First-principles data

Calculations on monoclinic Sr$_6$La$_2$Al$_4$O$_{15}$ in C2, monoclinic with HSE yield an average volume per atom of 15 Å^3/atom.

With r2SCANh, we obtain for tetragonal NdNbO$_4$ in I4$_1$/amd, tetragonal (remark: without LO-TO splitting) a highest optical phonon frequency at Γ of 906 cm-1.

Calculations on the (13-3) surface of CdBe5Se6 in Cm with r²SCAN yield a surface energy of 0.5 J m-2.

Calculations on cubic ordered K$_{0.5}$Na$_{0.5}$Au$_2$ in F-43m, cubic with r²SCAN yield an average volume per atom of 21 Å^3/atom.

Calculations on anti-ThCr2Si2-type La$_2$BiO$_2$ with r2SCAN+rVV10 yield an average volume per atom of 23 Å^3/atom.

With HSE, we obtain for monoclinic GaRuO$_4$ in P2$_1$/c, monoclinic a calculated smallest valence-to-conduction band separation at the same k-point of 1.79 eV.

Calculations on TiSn5O12 in P-421m with G0W0 from r2SCAN, with spin-orbit coupling where it matters, averaged at 300 K, over all directions yield an average electron effective mass (G0W0) of 0.30 m₀.

With r²SCAN, we obtain for NaYAl4Si4 in P4/mmm (no spin) a formation energy per atom of -0.1 eV per atom.

Calculations on Ni2FeS2 in C2 (gap: HSE06, wavelength: 193, period: 100, width: 30, height: 150) with Meep, on r2SCAN yield an extinction ratio of the wire grid at 193 nm of 31.3 dB and a pass-axis transmittance of the wire grid at 193 nm of 27 %.

Experiment gives Li2O2 (P63/mmc) a bulk modulus of 94.77 GPa (powder, synchrotron XRD in a diamond anvil cell to 57 GPa). With r²SCAN, we obtain for hexagonal Li2O2 in P63/mmc an incompressibility of 81 GPa.

Calculations on Ge2VO6 in P42/mnm with r2SCAN+U yield a largest site-resolved magnetic moment of 0.82 Bohr magnetons, a J$_s$ of 0.00 T and an E(lowest non-FM order) − E(FM) of -8 meV per magnetic atom.

With r2SCAN+rVV10, we obtain for rhombohedral AlGeSe in R-3m, rhombohedral an incompressibility of 37 GPa.

Calculations on trigonal In$_2$AlP$_3$ in P3m1, trigonal with r2SCANh yield a formation energy per atom of -0.5 eV per atom.

With r²SCAN, we obtain for triclinic Mg$_2$Ti$_2$XeF$_{14}$ in P-1, triclinic an average volume per atom of 15 Å^3/atom.

Calculations on orthorhombic Pd$_6$Ga$_2$S$_9$ in F222, orthorhombic with a learned potential, on a structure that the potential relaxed and DFT didn't yield a volume of the MLFF-optimized structure without DFT optimization of 19.01 Å^3/atom, an E$_f$ (MLIP energy and geometry, not DFT-relaxed) of -0.528 eV per atom and a ΔE$_{MLIP}$ vs. competing phases (MLIP-relaxed, not DFT-relaxed) of 45 meV per atom.

Experiment gives AlB2 (P6/mmm) a formation enthalpy of -16 kcal/mol (298 K). Calculations on hexagonal AlB$_2$ in P6/mmm, hexagonal with GGA-PBEsol yield a formation energy per atom of -0.1 eV per atom.

Calculations on the (102) surface of Th3As4 in Pnma with r²SCAN yield a surface energy of 1.0 J m-2.

Calculations on KGa5SnP6 in P3m1 with HSE yield a calculated bandgap energy of 0.9 eV.

With r2SCAN+rVV10, we obtain for rhombohedral ordered MgSe$_{0.5}$S$_{0.5}$ in R-3m, rhombohedral a formation energy per atom of -1.6 eV per atom.

With r²SCAN, we obtain for rhombohedral BeHg$_6$ in R-3, rhombohedral a ρ of 12.19 g/cm3, an energy relative to the most stable decomposition products of 141 meV per atom, an atomisation energy per atom of 0.80 eV per atom and a total DOS at the Fermi energy of 0.32 per eV per atom.

With r²SCAN, we obtain for the (10-12) face of hexagonal Sc$_6$Os$_6$Ge$_3$SiB$_2$ in P-6, hexagonal a surface energy of 2.2 J m-2.

Calculations on cubic BaCeAs$_2$ in Fd-3m, cubic with HSE yield a calculated smallest valence-to-conduction band separation at the same k-point of 0.95 eV.

Calculations on monoclinic CaMn$_4$O$_5$ in C2/m, monoclinic with r2SCAN+U yield a formation energy per atom of -2.2 eV per atom.

With r²SCAN, we obtain for Pt4SeS3 in I-42m a formation energy per atom of -0.5 eV per atom.

With r2SCAN+U, we obtain for cubic Mn$_3$NF$_3$ in Pm-3m, cubic a formation energy per atom of -2.0 eV per atom.

Calculations on MgSnSb2 in I-42d with HSE yield a calculated bandgap energy of 1.0 eV.

Calculations on monoclinic YCo$_3$O$_6$ in C2/m, monoclinic (temperature: 300, mass of: Co, mass: 92.9) with Boltzmann equation in PET-MAD, on a structure that the potential relaxed and DFT didn't, with Co's mass set to 92.9 yield a MLIP-BTE ⟨κ$_l$⟩ at room temperature with one element assigned a different mass of 24.86 W m⁻¹ K⁻¹, a maximum directional κ$_{lat}$ at room temperature from the phonon BTE with an ML potential and an artificial mass for one element of 34.92 W m⁻¹ K⁻¹, a lattice thermal conductivity along the least conductive direction at room temperature (BTE, machine-learned potential, atomic mass of one element changed) of 10.86 W m⁻¹ K⁻¹, a ratio of maximum to minimum directional lattice thermal conductivity at room temperature from the Boltzmann transport equation with a machine learning potential and a modified atomic mass for one element of 3.21, a directionally averaged lattice thermal conductivity of the isotopically pure crystal at room temperature from the Boltzmann transport equation using a machine-learned interatomic potential, with a modified mass for one element of 24.88 W m⁻¹ K⁻¹ and a mean relative phonon linewidth at room temperature (BTE, machine-learning potential, one element's mass changed) of 0.57 %.

Calculations on rhombohedral Ta$_2$Zn$_3$Al$_{14}$Ge in R-3m, rhombohedral with r²SCAN yield a formation energy per atom of 0.0 eV per atom.

With r2SCAN+rVV10, we obtain for the (010) face of orthorhombic Dy$_9$S$_8$F$_{11}$ in Imm2, orthorhombic a surface energy of 0.7 J m-2.

Calculations on tetragonal CaPt$_3$Si in P4mm, tetragonal with phonons alone in r2SCAN, at 300 K yield an electron λ$_{mfp}$ (300 K, r2SCAN) of 30.3 nm.

Calculations on Cu3ZrO4 in C2/m with r2SCAN+U yield an incompressibility of 88 GPa.

With Boltzmann equation in the hybrid HSE06, we obtain for triclinic BaSr$_2$Ge$_3$O$_9$ in P-1, triclinic a coherence fraction κ$_C$/κ$_L$ at room temperature (HSE06, BTE) of 24.24 %, a maximum-to-minimum directional phonon thermal conductivity ratio at room temperature from HSE06 of 1.4, a smallest principal value of the lattice thermal conductivity tensor at room temperature (HSE06) of 1.18 W m⁻¹ K⁻¹, a mean relative phonon linewidth at room temperature (HSE06) of 3.0 % and a HSE06-BTE ⟨κ$_l$⟩ at room temperature of 1.41 W m⁻¹ K⁻¹.